## wurtzite BAs in P63mc, +2% biaxial strain in the (0001) plane
GFN1-xTB (tight binding) results
atomic volume: 13.5 Å³ per atom
experiment: unstrained BAs (F-43m): volume 13.63 Å³/atom (diffraction)